DFT results

Crystal & Symmetry & Case & Method & Volume [Å³/atom] & lab value \\
\hline
MnAl$_{2}$GeO$_{6}$ & R3 & - & HISS & 9 & - \\
Nb$_{3}$Si$_{5}$C$_{8}$ & P3m1 & under an applied pressure of 8 GPa & PBEsol & 11 & - \\
Ir$_{3}$Ge & Pm$\bar{3}$m & - & MS-B86bl & 14 & - \\
HfTiV2N4 & Pmm2 & -0.8% uniaxial strain along [001] & r2SCAN & 10 & - \\
CuGaSeTe & R3m & - & PBEsol & 25 & - \\
Se & R-3m & at 2 GPa & LDA & 22 & Se (P21/c) at ambient pressure: volume = 30.13 Å³/atom (diffraction) \\
Sr$_{4}$Ag$_{3}$Ga & Pmm2 & - & r2SCAN+SOC & 31 & - \\
La$_{2}$NiGa$_{10}$ & I4/mmm & (100) biaxial strain, ε = +3% & PET-OMAD-S (machine-learned potential) & 19 & - \\
Fe3PtPdNi7 & Pmmm & - & EAM (force field) & 12 & - \\
Na$_{2}$Se$_{5}$ & C2/m & - & WC & 25 & - \\
In$_{5}$AlP$_{4}$As$_{2}$ & P3m1 & - & r2SCAN & 26 & - \\
CuCN & P6mm & - & PBEsol & 15 & - \\
Sc$_{3}$Ni$_{2}$Zn & P4/mmm & - & PBEsol & 16 & - \\
Fe13Sn3 & Pm-3m & - & PBEsol & 13 & - \\
ordered MnP$_{0.25}$As$_{0.75}$ & Pm & +2.4% [001] uniaxial strain & MACE-MPA-0 (machine-learned potential) & 14 & - \\
Pb$_{5}$Si$_{10}$C & P3m1 & - & MACE-MPA-0 (machine-learned potential) & 25 & - \\
CrGa$_{2}$Sb$_{2}$ & Ibam & - & SevenNet-0 (machine-learned potential) & 20 & - \\
21R-SiC & R3m & -3% uniaxial strain along [1-100] & PBEsol & 10 & unstrained SiC (P3m1): volume = 10.33 Å³/atom (diffraction) \\
EuSrTi$_{2}$O$_{6}$ & I$\bar{4}$2m & - & PBEsol & 12 & - \\
BaZn$_{2}$O$_{3}$ & Immm & - & PBEsol & 13 & - \\
BaAl$_{4}$O$_{7}$ & C2/c & +2.4% [001] uniaxial strain & MACE-MPA-0 (machine-learned potential) & 14 & - \\
Mg$_{2}$YSbO$_{6}$ & R3 & - & SevenNet-l3i5 (machine-learned potential) & 12 & - \\
CaO$_{6}$I$_{2}$ & C2/c & - & MACE-MPA-0 (machine-learned potential) & 17 & CaO6I2 (P21/c): volume = 15.66 Å³/atom (diffraction) \\
InSc$_{3}$N$_{3}$Sb & P3m1 & - & r2SCAN+rVV10 & 19 & - \\
Fr$_{2}$NiH$_{4}$ & I4/mmm & - & PBEsol & 23 & - \\
Nb$_{5}$Cr & Cmmm & (001) biaxial strain, ε = -2% & PBEsol & 16 & - \\
CaAl$_{2}$ & R$\bar{3}$m & - & r2SCAN & 25 & CaAl2 (Fd-3m): volume = 21.49 Å³/atom (diffraction) \\
CS2 & Pbcn & - & HSE06+D3 & 30 & - \\
Xe & P63/mmc & - & PET-OMat-S+D3(BJ) (machine-learned potential) & 63 & - \\
IrCuAl$_{2}$ & Cmme & under an applied pressure of 3 GPa & optB88-vdW & 14 & - \\
Ti$_{4}$TaAl$_{5}$ & P4/mmm & (001) biaxial strain, ε = -0.8% & MACE-MPA-0 (machine-learned potential) & 16 & - \\
ordered Hg$_{0.25}$Zn$_{0.75}$S$_{0.25}$Te$_{0.75}$ & R3m & (0001) biaxial strain, ε = +0.75% & Stillinger-Weber (force field) & 27 & - \\